Benchmark for SrNi10P6 (Pnma)

### Volume
| source | value | notes |
|---|---|---|
| r2SCAN | 12.98 Å³/atom | calculated |
| lab | 13.30 Å³/atom | diffraction |